Computed values

* MgZnO2 in R3m, neutral O vacancy (next to 3 Mg and 1 Zn), 28-atom cell: r²SCAN calculated maximum gap around the Fermi energy 2.349 eV, calculated ε(lowest unoccupied) − ε(highest occupied) 2.349 eV [lab value: MgZnO2 (alloy, P63mc): band gap = 4.5 eV (film)]
* In5Al2P7 in R3m: r2SCAN+D3(BJ)-ATM calculated maximum gap around the Fermi energy 1.630 eV, calculated ε(lowest unoccupied) − ε(highest occupied) 1.630 eV
* CuAgBr2 in P-4m2, neutral Ag vacancy, 32-atom cell: PW91 calculated maximum gap around the Fermi energy 0.746 eV, calculated ε(lowest unoccupied) − ε(highest occupied) 0.000 eV
* arsenic(III) iodide (AsI3), Cd substituting for As in a sheet, 1/8 substitution: LDA calculated maximum gap around the Fermi energy 2.150 eV, calculated ε(lowest unoccupied) − ε(highest occupied) 0.000 eV
* anatase HfO2 in I41/amd, neutral O vacancy, 30-atom cell: r²SCAN calculated maximum gap around the Fermi energy 3.158 eV, calculated ε(lowest unoccupied) − ε(highest occupied) 1.773 eV [lab value: HfO2 (phase not stated): band gap = 6.0 eV (gate dielectric)]
* beta-trisilicon tetranitride: LDA calculated maximum gap around the Fermi energy 3.932 eV, calculated ε(lowest unoccupied) − ε(highest occupied) 3.932 eV [lab value: Si3N4 (amorphous): band gap = 5.0 eV (298 K)]
* rhombohedral perovskite lanthanum aluminum oxide, neutral antisite La on the Al sublattice, 40-atom host supercell: PBEsol+D3(BJ) calculated maximum gap around the Fermi energy 4.284 eV, calculated ε(lowest unoccupied) − ε(highest occupied) 4.284 eV [lab value: undoped LaAlO3 (perovskite, R-3c): band gap = 5.6 eV]
* diamond (carbon), substitutional N impurity, 1/54 substitution: GFN1-xTB (tight binding) calculated maximum gap around the Fermi energy 5.793 eV, calculated ε(lowest unoccupied) − ε(highest occupied) 0.000 eV [lab value: undoped C (diamond, Fd-3m): band gap = 5.5 eV (bulk)]
* hexagonal silicon dioxide (SiO2) in P6322, #182, Ag substituting for Si, 1/12 substitution: GGA-PBEsol (remark: doubtful: the cell's symmetry or starting geometry may have kept it from a lower structure) calculated maximum gap around the Fermi energy 4.338 eV, calculated ε(lowest unoccupied) − ε(highest occupied) 0.416 eV [lab value: undoped SiO2 (phase not stated): band gap = 8.8 eV]
* cubic trisodium oxybromide (Na3OBr) in Pm-3m, #221, S substituting for Br, with 25% sulfur: PBE0 calculated maximum gap around the Fermi energy 2.818 eV, calculated ε(lowest unoccupied) − ε(highest occupied) 0.000 eV, total magnetic moment per cell 1 μB, maximum spin magnetic moment on a single atom 0.238 μB
* B3PSb2 in P3m1, neutral P-on-B antisite (next to 3 P and 1 Sb), under +1% of biaxial strain in the (0001) plane ({111} on the underlying cubic axes), 54-atom cell: HSE06@PBE calculated maximum gap around the Fermi energy 0.640 eV, calculated ε(lowest unoccupied) − ε(highest occupied) 0.640 eV
* trigonal MgCd3Zn4O8 in P3m1, #156, Ni substituting for Zn (site 2 of 2), with 25% nickel: PBE+U calculated maximum gap around the Fermi energy 0.236 eV, calculated ε(lowest unoccupied) − ε(highest occupied) 0.236 eV
* SnGeSiN4 in Cc, In substituting for Sn, 1 in 4: TPSS calculated maximum gap around the Fermi energy 1.455 eV, calculated ε(lowest unoccupied) − ε(highest occupied) 0.000 eV
* monoclinic GeSiN2O in Cm, #8, Al substituting for Si, with 25% aluminum: GGA-PBE calculated maximum gap around the Fermi energy 3.073 eV, calculated ε(lowest unoccupied) − ε(highest occupied) 0.000 eV
* MgCdZn4O6 in Pmm2, neutral Zn interstitial, 24-atom cell: PBEsol+D3(BJ) calculated maximum gap around the Fermi energy 0.387 eV, calculated ε(lowest unoccupied) − ε(highest occupied) 0.242 eV
* cubic MgZnAl4O8 in F-43m, #216: HSE06@PBE calculated maximum gap around the Fermi energy 6.139 eV, calculated ε(lowest unoccupied) − ε(highest occupied) 6.139 eV
* monoclinic Ge3Si3N8 in Pm, #6: GGA-PBE calculated maximum gap around the Fermi energy 3.496 eV, calculated ε(lowest unoccupied) − ε(highest occupied) 3.496 eV
* tetragonal HfSi4C5 in I-4, #82, N substituting for C (next to 4 Si), 1/20 substitution: r²SCAN calculated maximum gap around the Fermi energy 1.999 eV, calculated ε(lowest unoccupied) − ε(highest occupied) 0.000 eV
* monoclinic GeSiS2Se2 in C2, #5, neutral antisite Ge on the Si sublattice, 30-atom host supercell: HSE06@PBE calculated maximum gap around the Fermi energy 2.459 eV, calculated ε(lowest unoccupied) − ε(highest occupied) 2.459 eV
* monoclinic GeSi2O6 in C2, #5: PBE+D3(BJ) calculated maximum gap around the Fermi energy 4.583 eV, calculated ε(lowest unoccupied) − ε(highest occupied) 4.583 eV
* rhombohedral GeSi2N4 in R3m, #160, O substituting for N (site 4 of 4), 1/16 substitution: mBJ calculated maximum gap around the Fermi energy 2.893 eV, calculated ε(lowest unoccupied) − ε(highest occupied) 0.000 eV
* SnGeHf2O8 in Cmm2, neutral Hf vacancy (site 2 of 2), 24-atom cell: r2SCAN0 (remark: doubtful) calculated maximum gap around the Fermi energy 1.497 eV
* cubic hafnium orthosilicate (HfSiO4) in F-43m, #216: HSE06@PBE calculated maximum gap around the Fermi energy 6.433 eV, calculated ε(lowest unoccupied) − ε(highest occupied) 6.433 eV [lab value: HfSiO4 (amorphous): band gap = 6.0 eV]
* trigonal WMo3Se4Te4 in P3m1, #156: HSE06@PBE (remark: doubtful: the step to a band edge, which was taken from another method's bands, may not hold here) calculated maximum gap around the Fermi energy 0.889 eV, calculated ε(lowest unoccupied) − ε(highest occupied) 0.889 eV